Q: What does r2SCAN meta-GGA give for ScSbTe in P4/nmm?
A: The theoretical band-gap energy is 0.0 eV.

Experiment gives BaTa2O6 (orthorhombic) a band gap of 4.1 eV.
Q: What does HSEsol give for BaTa2O6 in P4/mmm?
A: The theoretical band-gap energy is 3.5 eV.

Q: What does HSE06 hybrid DFT give for CsPbBr3 in Cmcm (biaxially strained by +2.4% in the (010) plane)?
A: The theoretical band-gap energy is 3.4 eV.

Measurements on CdZnSe2 (alloy, F-43m) find a band gap of 2.1 eV (experimental value quoted from Adachi's 2009 compilation).
Q: What does HSE06 hybrid DFT give for CdZnSe2 in Pmc2_1?
A: The theoretical band-gap energy is 1.9 eV.

Task: estimate the N12-SX result for CsNa2RhCl6 in R-3 (at p = 6 GPa).
Answer: theoretical band-gap energy 3.8 eV

Q: What does r2SCAN meta-GGA give for CrNi2PtN in P4/mmm?
A: The theoretical band-gap energy is 0.0 eV.

Q: What does HSE06 hybrid DFT give for Ti3As4 in I-43d?
A: The theoretical band-gap energy is 0.0 eV.

Task: estimate the HSE06 hybrid DFT result for Li2SnGeSe3S in Cm (biaxially strained by -0.8% in the (100) plane).
Answer: theoretical band-gap energy 2.2 eV

Q: What does DFT-LDA give for CaPtNiSi2 in I-4m2?
A: The theoretical band-gap energy is 0.0 eV.

Measurements on unstrained Ga0.25Al0.75As (alloy, F-43m) find a band gap of 2.0 eV (300 K, indirect, Schottky barrier photoresponse).
Q: What does HSE06 hybrid DFT give for GaAl3As4 in P-43m (biaxially strained by +3% in the (001) plane)?
A: The theoretical band-gap energy is 1.6 eV.

Q: What does HSE06 hybrid DFT give for CsAlTe2 in I4/mcm?
A: The theoretical band-gap energy is 2.7 eV.

Q: What does r2SCAN meta-GGA give for KYTe2 in R3m?
A: The theoretical band-gap energy is 1.7 eV.

Task: estimate the B3PW91 result for CsHgF in P4/nmm.
Answer: theoretical band-gap energy 1.8 eV

Task: estimate the HSE06 hybrid DFT result for Mg3ZnO4 in P4/nmm (under biaxial strain of -2.25% in the (001) plane, other dimensions fixed).
Answer: theoretical band-gap energy 4.7 eV

Task: estimate the DFT-LDA result for Zr2TiNiSi4 in Pm.
Answer: theoretical band-gap energy 0.0 eV

Q: What does DFT (PBEsol) give for Ca6ZrSe8 in Fm-3m (biaxially strained by -0.75% in the (001) plane)?
A: The theoretical band-gap energy is 1.5 eV.

Task: estimate the r2SCAN+SOC result for LuMoO4Cl in P-1 (biaxially strained by +2% in the (001) plane).
Answer: theoretical band-gap energy 3.0 eV

Q: What does HSE12 give for Pd3Zn in Pm-3m (biaxially strained by +1.5% in the (001) plane)?
A: The theoretical band-gap energy is 0.0 eV.

Q: What does EV93 give for InGaAl2P4 in Amm2?
A: The theoretical band-gap energy is 1.8 eV.

Q: What does OFR2 give for WPd3 in I4/mmm (in the unit cell of NbPd3)?
A: The theoretical band-gap energy is 0.0 eV.

Q: What does HSE12s+SOC give for Ga3Al2P2N3 in R3m?
A: The theoretical band-gap energy is 0.0 eV.

As measured, Mo0.5W0.5Se2 (monolayer, P63/mmc) has an optical gap of 1.57 eV (monolayer, 300 K, photoluminescence).
Task: estimate the DFT-LDA result for WMoSe4 in Cm.
Answer: theoretical band-gap energy 1.0 eV

In experiments on WB (I41/amd), the band gap is 0 eV (a metal, no gap).
Q: What does HISS give for α-WB?
A: The theoretical band-gap energy is 0.0 eV.

In the lab, Sn2S3 (Pnma) shows a band gap of 1.1 eV (single crystal, 300 K, indirect, XPS and IPES).
Task: estimate the DFT-LDA result for ottemannite Sn2S3.
Answer: theoretical band-gap energy 0.3 eV